Compound & Symmetry & System & Theory & ΔH$_f$ [eV atom⁻¹] & measured \\
\hline
Bi$_7$O$_6$S$_2$F$_5$ & I4mm & - & r2SCAN+rVV10 & -1.69 & - \\
ReNiO$_4$ & Cmmm & - & DFT (PBE) & -1.27 & - \\
Ba$_3$VO$_6$B & P$\bar{1}$ & - & r2SCAN+U & -2.92 & - \\
IrNiLaAs$_2$ & P4/nmm & - & r2SCAN meta-GGA & -0.91 & - \\
Mn2Ca2AsBr5 & #164 & - & r2SCAN+U+rVV10 & -1.64 & - \\
La3Pt3Bi4 & I-43d & - & DFT (PBE) & -0.91 & - \\
Zn$_2$SiS$_4$ & I$\bar{4}$ & - & r2SCAN+rVV10 & -0.86 & - \\
IrW$_5$C$_4$ & R$\bar{3}$m & - & r2SCAN meta-GGA & -0.13 & - \\
ThYb$_3$CeO$_5$ & R3m & - & r2SCAN+U & -3.10 & - \\
Mo$_2$FeO$_6$ & P4$_2$/mnm & - & r2SCAN meta-GGA & -1.96 & - \\
Hf5Sn2S12 & C2/m & - & DFT (PBE) & -1.32 & - \\
Ac$_2$O$_2$Se & P$\bar{3}$m1 & - & DFT (PBE) & -3.04 & - \\
CuY$_2$LiTe$_4$ & R3m & - & r2SCAN+rVV10 & -1.28 & - \\
NiFe2TcO6 & R3 & - & r2SCAN+U & -1.62 & - \\
Ni$_4$Li$_3$O$_8$ & C2/m & - & r2SCAN+U & -1.36 & - \\
FeNaAs & P4/nmm & - & DFT (PBEsol) & -0.30 & - \\
Zr2Ni9Ir & P-4m2 & - & r2SCAN meta-GGA & -0.34 & - \\
Zn$_4$Au$_3$ & I$\bar{4}$3d & - & DFT (PBE) & -0.15 & - \\
FeIrCl6 & P-31c & - & r2SCAN+U+rVV10 & -0.88 & - \\
gamma-FeNaO$_2$ & - & - & r2SCAN+U & -1.79 & Na2Fe2O4 (phase not stated): formation enthalpy = -1330.5 kJ/mol (298 K) \\
VPt3 & P63/mmc & no spin & DFT (PBE) & -0.44 & VPt3 (I4/mmm): formation enthalpy = -110 kJ/mol (direct synthesis calorimetry at 1473 K) \\
WVC$_2$ & R3m & - & r2SCAN meta-GGA & -0.34 & - \\
Cr$_2$KF$_6$ & P2$_1$/c & - & HSE06 hybrid DFT & -2.98 & - \\
Al$_2$LiNa$_2$P$_3$ & C222$_1$ & - & r2SCAN meta-GGA & -0.66 & - \\
NbThN$_3$ & R3c & - & r2SCAN meta-GGA & -1.59 & - \\
Na2TiN2 & I-42d & - & HSE06 hybrid DFT & -0.78 & - \\
Li4MgN2 & R3m & - & r2SCAN meta-GGA & -0.57 & - \\
Be$_2$BaP$_2$ & Pnma & - & DFT (PBE) & -0.66 & - \\
AgRa$_2$O$_3$ & C2/m & - & r2SCAN meta-GGA & -1.90 & - \\
InFeZn$_3$O$_6$ & R3m & - & r2SCAN+U & -1.75 & - \\
Co$_2$IO$_6$ & P$\bar{3}$1c & - & r2SCAN meta-GGA & -0.80 & - \\
CoMnSi$_2$ & P2$_1$ & - & r2SCAN+rVV10 & -0.40 & - \\